{"compound": "aluminum oxyhydroxide (AlO(OH))", "space_group": "R3m, rhombohedral", "measured": "Al2O3(H2O) (α-Al2O3·H2O): formation enthalpy = -471.8 kcal/mol (298.16 K)", "method": "r²SCAN+rVV10", "E_f [eV/atom]": -2.5}
{"compound": "CaGeI4", "space_group": "P21/m", "method": "r²SCAN+rVV10", "E_f [eV/atom]": -1.1}
{"compound": "calcite-type AlBO3", "space_group": "R-3c", "method": "DFT (PBEsol)", "E_f [eV/atom]": -2.8}
{"compound": "CuZn3", "space_group": "Cmcm, orthorhombic", "measured": "CuZn3 (phase not stated): formation enthalpy = -30.1 kJ/mol (298 K)", "method": "DFT (r2SCAN)", "E_f [eV/atom]": -0.1}
{"compound": "Hf3TiO8", "space_group": "I-42m", "method": "DFT (r2SCAN)", "E_f [eV/atom]": -3.6}
{"compound": "Li8Ba", "space_group": "P-3m1, trigonal", "method": "DFT (r2SCAN)", "E_f [eV/atom]": 0.0}
{"compound": "PbPtTe", "space_group": "P213, cubic", "method": "r²SCAN+rVV10", "E_f [eV/atom]": -0.4}
{"compound": "RbN4Cl", "space_group": "P-4m2, tetragonal", "method": "r²SCAN+rVV10", "E_f [eV/atom]": -0.7}
{"compound": "silver perrhenate (AgReO4)", "space_group": "Imma, orthorhombic", "measured": "AgReO4 (I41/a): formation enthalpy = -735.8 kJ/mol (evaluated thermochemical data)", "method": "DFT (r2SCAN)", "E_f [eV/atom]": -1.4}
{"compound": "CsBF4", "space_group": "P4/nbm", "measured": "CsBF4 (Pnma): formation enthalpy = -1888 kJ/mol (298.15 K, National Bureau of Standards critical evaluation of thermochemical measurements)", "method": "DFT (r2SCAN)", "E_f [eV/atom]": -3.2}
{"compound": "Tc5Pt4B3", "space_group": "P3m1, trigonal", "method": "DFT (r2SCAN)", "E_f [eV/atom]": -0.2}
{"compound": "CoNiBe2", "space_group": "Fm-3m, cubic", "method": "DFT (PBEsol)", "E_f [eV/atom]": -0.4}